crystal & space group & theory & result & expt. \\
\hline
GaBN$_2$ & P-6m2 & r2SCAN+rVV10 & V/N 12.2 Å3/atom & - \\
Mg2Pt9Pd & P4/mmm & PET-OMat-S (machine-learned potential) & lowest q = 0 optical phonon frequency ν$_{opt}$ (minus sign if imaginary) 53.14 cm-1 & - \\
Cu2HgGeS4 & P1 & MACE-MPA-0 (machine-learned potential) & V/N 20.8 Å3/atom & Cu2HgGeS4 (I-42m): volume 19.84 Å³/atom (diffraction) \\
ZnLaGeI & R-3m & HSE06+D3 & unit cell dimension a 4.343 angstrom; c lattice constant 43.35 angstrom; crystallographic density D$_x$ 5.681 g cm⁻³; mean nearest-neighbor separation 2.869 angstrom; shortest Zn–X distance (X in the first shell) 2.597 angstrom; longest Zn–neighbour distance in the first coordination sphere 2.635 angstrom & - \\